At the DFT (r2SCAN) level, HfMo2Si2C5 (P3m1) (on the lattice of TiMo2Si2C5) shows a lowest optical phonon at the zone centre (negative if imaginary) of 21.35 cm⁻¹.

At the PET-OMat-S (machine-learned potential) level, trigonal TiMoSi2C4 (P3m1, No. 156) (under an applied pressure of 4 GPa) shows a volume of 11.6 Å³/atom.

According to LDA (VWN), 1T-vanadium(IV) selenide has a density of states within about 0.2 eV of the Fermi level of 0.890 states/eV per atom, a mean Fermi velocity of 2.657 10⁵ m/s and a largest spin moment on one atom of 0.000 μB.

According to rVV10, TiSeHI (Cm) has a volume of 19.2 Å³/atom.

According to DFT-LDA, tetragonal Mg2ZrCu (I4/mmm, No. 139) has a density of states within about 0.2 eV of the Fermi level of 0.495 states/eV per atom.

According to PBEsol+SOC, monoclinic Ti2Pd3 (C2/m, No. 12) has a density of states within about 0.2 eV of the Fermi level of 1.018 states/eV per atom.

According to HISS+SOC, monoclinic Pb3S2Se (C2/c, No. 15) (remark: doubtful) has a hole mass (harmonic mean over directions) of 0.082 m_e.

According to DFT-LDA, ScHf2B6 (P6/mmm) (remark: doubtful: it includes the strain energy of another functional's geometry) has an energy of formation of -1.13 eV/atom.

According to PET-MAD-S 1.6 (machine-learned potential), tetragonal SnSi7 (P-4m2, No. 115) ((001) plane strained biaxially by -0.5%) has an energy relative to the unstrained cell of 0.457 meV/atom and a mean in-plane stress, positive in tension of -0.677 GPa.

According to DFT (PBEsol), tetragonal strontium oxyorthosilicate (I4/mcm, No. 140) has a static permittivity of 23.2.

At the DFT (PBEsol) level, cubic HfNb3CN3 (Pm-3m, No. 221) shows a volume of 10.9 Å³/atom.

At the r2SCANh level, Ag2TlGaSSe3 (P1) shows a calculated band gap of 0.82 eV.

At the DFT (r2SCAN) level, monoclinic Ba2SrPbTe2S2 (P2/m, No. 10) (remark: doubtful) shows a hole mass (harmonic mean over directions) of 0.547 m_e.

According to DFT (PBEsol), CoAl3 (P4/mmm) (on the lattice of TiAl3) has a resistivity times mean free path, ρλ (in the basal plane) of 9.474 10⁻¹⁶ Ω m² and a resistivity times mean free path, ρλ (along c) of 9.851 10⁻¹⁶ Ω m².

According to DFT (r2SCAN), chalcostibite copper antimony disulphide has a lowest optical phonon at the zone centre (negative if imaginary) of 35.21 cm⁻¹, a mean lattice thermal conductivity at 300 K of 3.156 W/(m K) and a mean lattice thermal conductivity at 300 K with a single isotope of each element of 3.165 W/(m K). Measurements on it find a thermal conductivity of 1.5 W/(m K) (300 K).

According to DFT (PBEsol), 4H-zinc monosulfide ((0001) plane strained biaxially by +3.6%) has an energy relative to the unstrained cell of 22.37 meV/atom and a mean in-plane stress, positive in tension of 5.107 GPa.

According to DFT-LDA, rhombohedral Ge5SiN8 (R-3m, No. 166) has a calculated smallest direct gap of 2.150 eV.

According to HISS, tetragonal MoAl2 (P4/mmm, No. 123) has a calculated band gap of 0.00 eV. When MoAl2 (phase not stated) is measured, the band gap is 0 eV (metallic, no gap).

At the LDA+U level, rhombohedral SrVF6 (R-3m, No. 166) (+2% biaxial (11-20) strain at constant perpendicular cell length) shows a largest spin moment on one atom of 0.941 μB.

At the DFT (r2SCAN) level, tetragonal HfNbO4 (I-4m2, No. 119) (under an applied pressure of 8 GPa) shows a resistivity times mean free path, ρλ (along c) of 68.55 10⁻¹⁶ Ω m².

According to hybrid DFT (HSE06), orthorhombic WTi2C3 (Amm2, No. 38) has a calculated band gap of 0.00 eV.

At the DFT (r2SCAN) level, In4PN3 (Cm) shows a density of 6.195 g/cm³, a mean distance to the nearest neighbour of 2.221 Å, a lattice constant a of 13.62 Å, a lattice constant b of 3.695 Å, a lattice constant c of 6.392 Å and a β of the conventional cell of 117.4 °.

According to DFT (r2SCAN), tetragonal GeSiO4 (I41md, No. 109) (ε_[110] = -1%, uniaxial) has a lattice constant a of 6.065 Å, a lattice constant c of 5.552 Å, a density of 5.358 g/cm³, a mean distance to the nearest neighbour of 1.784 Å, a shortest distance from O to its first shell of neighbours of 1.760 Å and a longest distance from O to its first shell of neighbours of 1.872 Å.

At the HSE06+D3(BJ) level, triclinic H2InBr5 (P1, No. 1) shows a calculated band gap of 4.03 eV.